DFT results

Q: What does r2SCAN meta-GGA give for Li_Ga in Mo₂GaC MAX phase (space group P6₃/mmc) (1 out of 8)?
A: The lattice constant a is 3.043 Å, the lattice constant c is 13.18 Å, the mean distance from the doped site to its 12 nearest neighbours is 2.925 Å and the change in volume per atom is -0.464 %.

Q: What does PET-OMat-S (machine-learned potential) give for ZrTiV₂Mo₄N₈ (space group C2/m)?
A: The formation energy is -0.9 eV/atom.

Q: What does GGA-PBEsol give for Cl_F in Rb₂NbF₆ (space group P-3m1) (1 out of 18)?
A: The density of states within about 0.4 eV of the Fermi level is 0.886 states/eV per atom.

Q: What does r2SCAN+SOC give for TiRu₂Si (space group Fm-3m)?
A: The formation energy is -1.0 eV/atom.

Task: estimate the evGW0@r2SCAN result for CsKI2O6 (space group Pm).
Answer: calculated band gap 5.0 eV

Q: What does r2SCAN meta-GGA give for As substituting for Se in Cu2CdSnS2Se2 (space group C2) (1 in 8)?
A: The substitution energy is 1.1 eV.

Q: What does HISS give for La₂LuScO₆(11-20) (space group P-6m2) (film thickness 3.8 Å)?
A: The electron affinity is 1.5 eV.

Task: estimate the r2SCAN+rVV10 result for V_Zn (q = 0) (site 3 of 8) in Zn₈SeTe₇ (space group P3m1) (48-atom supercell, referenced to the pure elements).
Answer: formation energy 2.7 eV

Q: What does mBEEF give for V_In (q = 0) (10-fold site) in Zr₂In₉ (space group P-3) (33-atom simulation cell)?
A: The density of states within about 0.4 eV of the Fermi level is 0.397 states/eV per atom.

Q: What does GGA-PBEsol give for Ga₃AlN₄ (space group I-42m)?
A: The lattice constant a is 4.470 Å and the lattice constant c is 8.936 Å.

Task: estimate the vdW-DF-cx result for the (010) surface of PdAgS4 (space group P2/c) (7.7 Å film).
Answer: work function 5.2 eV

Task: estimate the SCAN+rVV10 result for Ga4Al4ON7 (space group Cm) (far pair) (remark: doubtful: it includes the strain energy of another functional's geometry).
Answer: interaction energy of the pair (negative for attraction) 0.239 eV

Q: What does HSE06 hybrid DFT give for Cu_Hg (site 4 of 7) in CdHg₇S₄Se₄ (space group Pm) (1 out of 14)?
A: The calculated widest gap near the Fermi level is 0.226 eV and the calculated gap between filled and empty levels is 0.000 eV.

Q: What does mTASK give for KBiTe₂(10-10) (space group R-3m) (film thickness 7.8 Å)?
A: The electron affinity is 3.8 eV.

Task: estimate the PET-OMat-S (machine-learned potential) result for Hf₃Pd₂NiGaAl₂(010) (space group Amm2) (film thickness 6.1 Å).
Answer: surface energy 1.8 J/m2

Task: estimate the DFT-LDA result for Fe7Co2 (space group P-3m1).
Answer: density of states within about 0.2 eV of the Fermi level 0.733 states/eV per atom, spin polarisation near the Fermi level 9.03 % and largest spin moment on one atom 2.527 μB

Task: estimate the HSE06 hybrid DFT result for AcOBr(100) (space group P4/nmm) (film thickness 6.4 Å).
Answer: calculated band gap 4.3 eV

Task: estimate the HSE06 hybrid DFT result for NbCu₂(110) (space group I4/mmm) (film thickness 9.6 Å).
Answer: density of states within about 0.2 eV of the Fermi level 0.567 states/eV per atom

Task: estimate the HSE06 hybrid DFT result for BaFe₂P₂O₈ (space group R-3) (remark: doubtful).
Answer: calculated widest gap near the Fermi level 2.934 eV and calculated gap between filled and empty levels 2.934 eV
Measurements on it find an optical gap of 1.5 eV (optical spectroscopy).

Q: What does HSE06 hybrid DFT give for Sn_Ge (q = 0) (site 2 of 4) in SnSi₅C₂Ge₄ (space group P1) (24-atom simulation cell) (remark: doubtful: the cells may differ in a second way, such as a distortion that only some of them made, so their differences needn't come from the stated change)?
A: The density of states within about 0.4 eV of the Fermi level is 0.161 states/eV per atom.

Task: estimate the GGA-PBEsol result for As_Ga (q = 0) (next to 2 As and 2 Sb) in Ga₆PAs₃Sb₂ (space group C222) (24-atom supercell, referenced to the pure elements) (remark: doubtful: it relaxed to a cell whose proportions differ from the given one's by over 8%).
Answer: formation energy 1.6 eV

Task: estimate the r2SCAN+D3(BJ) result for Si_Ge (q = 0) in SnGe₄SiN₈ (space group F-43m) (28-atom simulation cell).
Answer: calculated widest gap near the Fermi level 2.538 eV and calculated gap between filled and empty levels 2.538 eV

Q: What does GAM give for the (001) surface of AgCu (space group P21/m) (12.0 Å film) (remark: doubtful: it includes the strain energy of another functional's geometry)?
A: The surface energy is 0.9 J/m2.

Q: What does r2SCAN meta-GGA give for TiAu₃Zn₂(110) (space group P4/mmm) (film thickness 4.3 Å)?
A: The mean distance to the nearest neighbour is 2.681 Å, the distance between the film's outermost nuclei is 2.480 Å and the shortest distance between two atoms is 2.653 Å.